Simulation summary

With r²SCAN, we obtain for Fe2CoPd2 (space group I4mm) (on the lattice of Fe2CoNi2) a net magnetization of 1.70 Bohr magnetons per atom.
In experiments on InF3 (R-3c), the formation enthalpy is -1189.9 kJ/mol (298 K). With DFT-LDA, we obtain for InF3 (space group Pm-3m, #221) a formation energy from the elements of -2.57 eV/atom.
Calculations on Ca2Sr2As2O (space group Cmm2, #35) ((100) plane strained biaxially by +2%) with r²SCAN yield a mean atomic volume of 25.9 Å³/atom.
Calculations on TaPI (space group P3m1, #156) with r2SCAN+rVV10 yield a calculated bandgap of 0.00 eV.
Calculations on SnGeSeTe (space group Pmn21, #31) (+1.5% axial strain in the [100] direction) with HSE06@PBE yield a calculated bandgap of 0.69 eV.
Calculations on Zr2Hf3O10 (space group R-3m, #166) (P = 4 GPa) with GGA-PBEsol yield a change in cell volume of -1.450 %.
When Si3N4 (γ, spinel, Fd-3m) is measured, the band gap is 5.05 eV (direct). With PBEsol+D3(BJ), we obtain for beta-Si3N4 a calculated Eg^dir of 4.279 eV.
With PET-MAD-S 1.6 (machine-learned potential), we obtain for Pb3Sn3Si2 (space group P3m1, #156) a B0 of 43 GPa.
With GGA-PBEsol, we obtain for W3Mo4 (space group R3m) (+1.5% uniaxial strain along [0001], other dimensions held) a mean nearest-neighbour (NN) spacing of 2.724 Å, a minimum first-shell distance around W of 2.723 Å and a longest W–neighbour distance in the first coordination sphere of 2.764 Å.
In experiments on HfO2 (Pbca), the volume is 11.04 Å³/atom (diffraction). Calculations on orthorhombic-I HfO2 with MACE-MPA-0 (machine-learned potential) yield a mean atomic volume of 11.7 Å³/atom.
Calculations on a sheet of NbMoSe3Te with r²SCAN yield a calculated bandgap of 0.00 eV.
Calculations on Ga4TeSe3 (space group P3m1, #156) (+2.4% axial strain in the [11-20] direction) with r2SCAN+rVV10 yield a lowest Γ-point phonon frequency excluding acoustic modes (imaginary reported as negative) of 28.70 cm^-1.